- EuKGeS₄ (space group #4): AM05 volume 26 Å³/atom; vs lab value: volume = 25.33 Å³/atom (167 K, diffraction)